DFT results

tetragonal KGaTe2 (space group #140) by SevenNet-0 (machine-learned potential) -> E_f -0.72 eV per atom
tetragonal W8Hg (space group #139), +3.6% [001] uniaxial strain, lateral dimensions fixed by HISS -> electronic density of states near the Fermi level (within about 0.2 eV) 0.541 states/eV per atom, strain-induced change in total energy 31.77 meV/atom, uniaxial stress σ (positive in tension) 16.89 GPa
rhombohedral Cs3SbTe3 (space group #160) by B3PW91 -> computed band gap 2.33 eV
Li2O (space group Fm-3m), +3% uniaxial strain along [001] by rigid-ion Morse (force field) -> strain-induced change in total energy 2.574 meV/atom, uniaxial stress σ (positive in tension) 3.442 GPa
trigonal HgCd5Se2Te4 (space group #156) by r2SCAN -> mean atomic volume 33.1 Å³/atom
tetragonal Rb2AgIrCl6 (space group #87) by PBEsol (remark: doubtful) -> harmonic average of the effective mass of holes over crystal directions 2.369 m0
tetragonal MnInAl2 (space group #139) by SevenNet-0 (machine-learned potential) -> E_f 0.06 eV per atom
Fr2NaTlF6 (space group Fm-3m) by mTASK -> electron effective mass m* 1.29 m0
orthorhombic Zn3Se2Te (space group #44), (001) biaxial strain, ε∥ = +3%, ε⊥ = 0 by r2SCAN -> mean NN distance 2.529 Å, minimum first-shell coordination distance d_min of Zn 2.501 Å, maximum distance from Zn to its first-shell neighbors 2.687 Å
tetragonal MnFeZn4 (space group #123), under uniaxial strain of -0.8% in the [100] direction by PET-OMat-S (machine-learned potential) -> min. optical phonon freq. at Γ (imag. as negative) 64.82 cm⁻¹
trigonal HfW3S6Te2 (space group #156) by HSE06+D3(BJ) -> electronic density of states near the Fermi level (within about 0.4 eV) 0.113 states/eV per atom
tetragonal Ta8AlGaGe2 (space group #89) by HSE06 -> mean atomic volume 16.8 Å³/atom
Al2Ga2PAs3 (space group Pmm2) by r2SCAN -> min. optical phonon freq. at Γ (imag. as negative) 73.02 cm⁻¹
Ca2SiO4 (space group C2/c) by PBEsol -> min. optical phonon freq. at Γ (imag. as negative) 94.33 cm⁻¹, relative permittivity εr (electronic contribution, averaged over directions) 3.121, n_avg (long-wavelength limit, mean over directions) 1.767; vs experimental value: Ca2SiO4 (larnite): refractive index = 1.715 (at 589 nm, single tabulated value)
trigonal LaInSi2 (space group #164) by r2SCAN+SOC -> electronic density of states near the Fermi level (within about 0.2 eV) 0.265 states/eV per atom
β-cristobalite silicon dioxide (space group #122) by evGW@r2SCAN -> computed smallest direct gap 10.14 eV; vs experimental value: SiO2 (P42/mnm): optical gap = 8.75 eV (single crystal, 290 K, optical absorption threshold)